ScAgZnAl (space group F-43m), same cell size and shape as ScCuZnAl
functional: HSE06
min. optical phonon freq. at Γ (imag. as negative): 143.8 1/cm

AlAu3 (space group Pm-3m)
functional: r²SCAN
remark: without LO-TO splitting
highest Γ-point phonon frequency: 159 1/cm

Sr3Al2As3P (space group C2)
functional: HSE06
average volume per atom: 26.4 Å³ per atom

1T-VTe2 (space group P-3m1)
functional: HSE12s
net spin moment: 0.55 μ_B/atom

V2B (space group I4/mcm)
functional: rMS-RPBEl
formation energy per atom: -0.58 eV/atom

Mg3IrGa3Ge2 (space group P-62m)
functional: MACE-MPA-0 (machine-learned potential)
bulk modulus B: 69 GPa

beta-gallia, +2% (001) biaxial strain
functional: r²SCAN+D3(BJ)-ATM
ε∞ (isotropic average): 3.822
polarization-averaged long-wavelength refractive index: 1.955
measured: unstrained Ga2O3 (β, C2/m): electronic permittivity = 3.57, refractive index = 1.95 (at 800 nm, approximate, anisotropy very small)

Hf2N2S (space group Immm)
functional: TASK
theoretical bandgap energy: 2.91 eV

YCuInGa4 (space group P4/mmm)
functional: MS2
remark: doubtful: it includes the strain energy of another functional's geometry
formation energy per atom: -0.34 eV/atom

TaW5 (space group P-1)
functional: HISS+SOC
mean density of states in a window of roughly ±0.4 eV centred on EF: 0.209 states/eV per atom

Sr2TiPtO6 (space group I4/m)
functional: SCAN+rVV10
formation energy per atom: -2.74 eV/atom

L12 Pt3Pb (space group Pm-3m)
functional: vdW-DF2
average volume per atom: 20.1 Å³ per atom
measured: volume = 16.71 Å³/atom (diffraction)

IrNiCu (space group I4mm), same cell size and shape as CoNiCu
functional: AM05
mean density of states in a window of roughly ±0.2 eV centred on EF: 1.079 states/eV per atom
average Fermi velocity: 3.039 10⁵ m/s

Cs3Au2Br (space group Immm), at 1 GPa
functional: r²SCAN
average volume per atom: 44.8 Å³ per atom

ordered Ca0.25Sr0.75S (space group P4/mmm)
functional: r²SCAN
remark: doubtful
average electron effective mass: 0.42 m_0

Rh2Cl2I3Br (space group P1)
functional: rVV10
remark: doubtful
mh* (harmonic average over directions): 2.796 m_0